formula & symmetry & system & method & volume per atom [A^3/atom] & expt. \\
\hline
Al$_{6}$Pt$_{5}$Y$_{3}$ & Immm, #71 & - & r2SCAN meta-GGA & 18 & - \\
Ta$_{2}$SnPbO$_{8}$ & Cc, #9 & spin polarisation off & r2SCAN+rVV10 & 13 & - \\
Ni$_{3}$K$_{2}$S$_{4}$ & Fmmm, #69 & - & r2SCAN+rVV10 & 20 & Ni3K2S4 (Fddd): volume 20.80 Å³/atom (diffraction) \\
Cs3CrTe3 & P63/mcm & - & r2SCAN meta-GGA & 47 & - \\
IrRhCaAs$_{2}$ & I$\bar{4}$m2, #119 & - & r2SCAN meta-GGA & 19 & - \\
Zn2As2O7 & C2/m & - & r2SCAN meta-GGA & 12 & Zn2As2O7 (C2/c): volume 12.13 Å³/atom (240 K, diffraction) \\
MgGeF$_{6}$ & Pna2$_{1}$, #33 & - & r2SCAN meta-GGA & 11 & - \\
Ni2Ga3Sb & R-3m & - & r2SCAN meta-GGA & 17 & - \\
Ru$_{2}$LaAsP & P4/nmm, #129 & - & r2SCAN meta-GGA & 18 & - \\
TiSi$_{2}$O$_{6}$ & P4$_{3}$2$_{1}$2, #96 & - & r2SCANh & 15 & - \\
SnIr2Se5 & P2/m & - & r2SCAN+rVV10 & 22 & - \\
Nb$_{4}$Tl$_{4}$O$_{13}$ & R3m, #160 & - & HSE06 hybrid DFT & 14 & - \\
Zn$_{4}$Mg$_{2}$La & P4/nmm, #129 & - & r2SCAN meta-GGA & 20 & - \\
NbRh3 & Pm-3m & - & r2SCAN meta-GGA & 14 & volume 14.43 Å³/atom (diffraction) \\
chloranil (C$_{6}$O$_{2}$Cl$_{4}$) & - & - & r2SCAN+D4 & 17 & volume 17.01 Å³/atom (100 K, diffraction) \\
TlAlTe2 & C2/m & - & r2SCAN+rVV10 & 33 & - \\